Computed values

PET-OMat-S (machine-learned potential) predicts that SrMn₂Si₂ (P4mm, #99) has a volume of 22.8 Å³/atom. DFT (PBEsol) predicts that La₂RuAlO₆ (P4/mmm, #123) (at 7.5 GPa) has a volume of 11.0 Å³/atom. MACE-MPA-0 (machine-learned potential) predicts that Pb₂TiSnO₆ (Fm3̄m, #225) (+1% uniaxial strain along [110]) has a volume of 13.3 Å³/atom. PBE+U predicts that Sr₄Co₆SO₁₆ (Fmm2, #42) has a volume of 16.1 Å³/atom. SevenNet-l3i5 (machine-learned potential) gives Hf2Au3In3 (Amm2) a volume of 20.2 Å³/atom. PET-MAD-S 1.6 (machine-learned potential) predicts that phoenicochroite (CrPb₂O₅) has a volume of 16.3 Å³/atom. Experiment gives CrPb2O5 (C2/m) a volume of 15.86 Å³/atom (diffraction). MACE-MPA-0 (machine-learned potential) gives Ge₇Si (P3m1, #156) (-1% biaxial strain in the (0001) plane) a volume of 22.7 Å³/atom. PET-MAD-S 1.6 (machine-learned potential) gives SiGe (R3) a volume of 19.4 Å³/atom. DFT (LDA) gives Tl₂BiAsSnS₆ (P3, #143) a volume of 25.0 Å³/atom. DFT (r2SCAN) gives HfTi4N5 (R-3m) a volume of 9.9 Å³/atom. DFT (LDA) predicts that MgCd₄Se₂Te₃ (I4̄m2, #119) (+0.75% uniaxial strain along [110]) has a volume of 30.7 Å³/atom. DFT (PBE) gives MnFe₃ (P2/m, #10) a volume of 11.2 Å³/atom. PBE+D3(BJ) gives In₂SbBr (P6̄m2, #187) (at 2 GPa) a volume of 26.5 Å³/atom. DFT (PBE) gives NiO (R3̄m, #166) (-1.5% biaxial strain in the (0001) plane) a volume of 9.1 Å³/atom. Experiment gives unstrained NiO (Fm-3m) a volume of 9.11 Å³/atom (diffraction). DFT (LDA) gives rock-salt ScN (Fm-3m) a volume of 10.9 Å³/atom. Measurements on it find a volume of 11.39 Å³/atom (diffraction). PET-OMAD-S (machine-learned potential) gives hexagonal-diamond Ge (P6₃/mmc, #194) (-1.5% uniaxial strain along [11-20]) a volume of 22.6 Å³/atom. Measurements on unstrained Ge (Fd-3m) find a volume of 22.64 Å³/atom (298 K, diffraction). DFT (PBE) gives Hf3ZrNb2N6 (P3m1) a volume of 11.5 Å³/atom. DFT (PBE) predicts that NiCo₂SiGe (P6̄m2, #187) has a volume of 12.4 Å³/atom. rev-vdW-DF2 predicts that TaWTe4 (P-6m2) has a volume of 26.2 Å³/atom. DFT (r2SCAN) predicts that KLaNb2O6 (P4/mmm) has a volume of 13.1 Å³/atom. PET-OMat-S (machine-learned potential) predicts that PbSb2O6 (P-31m) has a volume of 15.3 Å³/atom. Experiment gives PbSb2O6 (P-31m) a volume of 14.49 Å³/atom (diffraction). DFT (PBEsol) predicts that Cu₂GaAlSe₄ (I4̄, #82) (+3% uniaxial strain along [100]) has a volume of 21.6 Å³/atom. DFT (PBE) predicts that Ti₃Si₃S₂O₂ (C2, #5) has a volume of 14.7 Å³/atom. DFT (PBE) predicts that Er₃Mn₄Co₅Pb₆ (Cmmm, #65) has a volume of 20.5 Å³/atom. DFT (PBE) predicts that Sc₂GaN₃ (P3m1, #156) (P3m1 order with 17% unlike pairs) has a volume of 13.6 Å³/atom. DFT (PBEsol) gives BiAlO3 (P63/mmc) a volume of 12.8 Å³/atom. DFT (PBEsol) gives BeZn₃S₄ (P3m1, #156) a volume of 18.0 Å³/atom. SevenNet-0 (machine-learned potential) gives Ta₃Mo₃N₄ (P4mm, #99) (+1% uniaxial strain along [110]) a volume of 11.8 Å³/atom. SevenNet-l3i5 (machine-learned potential) predicts that Sr₂HfPbO₆ (Fm3̄m, #225) has a volume of 14.9 Å³/atom. r2SCAN+rVV10 predicts that K2NiCl4 (P4/mmm) has a volume of 27.5 Å³/atom. MACE-MPA-0 (machine-learned potential) gives Pb2NbSnO6 (P4/mmm) a volume of 14.0 Å³/atom. optB88-vdW gives WMoN₂ (P3̄m1, #164) a volume of 10.3 Å³/atom.